Simulation summary

cubic perovskite monostrontium ruthenate (at 10 GPa) was studied in DFT (PBE), where its cell parameter a equals 3.893 Å, its volumetric mass density equals 6.663 g/cm3, its average nearest-neighbor distance equals 2.108 Å, its min. Sr–1NN distance equals 2.753 Å, its longest Sr–neighbour distance in the first coordination sphere equals 2.753 Å and its ΔV/V_0 equals -5.227 %. In the lab, SrRuO3 (orthorhombic, Pnma) at ambient pressure shows a density of 6.484 g/cm³.
Within revTPSS, YSc2GaN4 (space group Cm) is found to have a harmonic mean of the directional hole effective masses of 0.603 m_e.
B1 lanthanum monoselenide was studied in DFT (PBE), where its volume equals 28.5 Å³ per atom. Measurements on it find a volume of 27.60 Å³/atom (diffraction).
SnCdO₂ (space group Cm) (Cm-ordered, unlike-pair fraction 100%) was studied in r2SCAN meta-GGA (remark: doubtful: it includes the strain energy of another functional's geometry), where its ΔE_f equals -1.37 eV/atom.